[HSE06] cubic gallium nitride, +1.2% shear deformation between [110] and [001]: theoretical electronic band gap = 2.96 eV; vs experiment: unstrained GaN (zincblende, F-43m): band gap 3.23 eV (298 K)
[GFN1-xTB (tight binding)] zinc-blende GeC in F-43m: theoretical electronic band gap = 3.02 eV
[r²SCAN+D3(BJ)] orthorhombic antimony selenide, +2% [001] uniaxial strain, lateral dimensions fixed: theoretical electronic band gap = 1.19 eV; vs experiment: unstrained Sb2Se3 (orthorhombic, Pnma): band gap 1.2 eV (0 K, approximate)
[M08-SO] monoclinic GaAl3N4 in C2/m, (001)-plane biaxial strain: -1.5%, cell clamped out of plane: theoretical electronic band gap = 8.09 eV; vs experiment: GaAl3N4 (alloy, P63mc): band gap 5.2 eV (film, doped, 295 K, photoluminescence)
[GW (G₀W₀@r²SCAN)] monoclinic GaInP2 in C2/m: theoretical electronic band gap = 1.12 eV; vs experiment: GaInP2 (phase not stated): band gap 1.83 eV (p-type layer in tandem cell)
[PBEsol] monoclinic GaSc2In2N5 in C2/m: theoretical electronic band gap = 1.42 eV
[LDA] Cu2ZnTiS4 in I-42m: theoretical electronic band gap = 0.61 eV
[MS-PBEl] TaVGa2 in Amm2: theoretical electronic band gap = 0.00 eV
[HISS+SOC] tetragonal MoPt2Ag in P4/mmm: theoretical electronic band gap = 0.00 eV
[HSE06] C49 hafnium digermanide, -1.5% biaxial strain parallel to (001): theoretical electronic band gap = 0.00 eV; vs experiment: unstrained HfGe2 (Cmcm): band gap 0 eV (a metal, no gap)
[r²SCAN+D3(BJ)] SiBiTe3 in R-3: theoretical electronic band gap = 1.05 eV; vs experiment: band gap 0.25 eV (infrared absorption edge)
[r²SCAN] trigonal Ca2MgTe3 in P-3m1: theoretical electronic band gap = 2.08 eV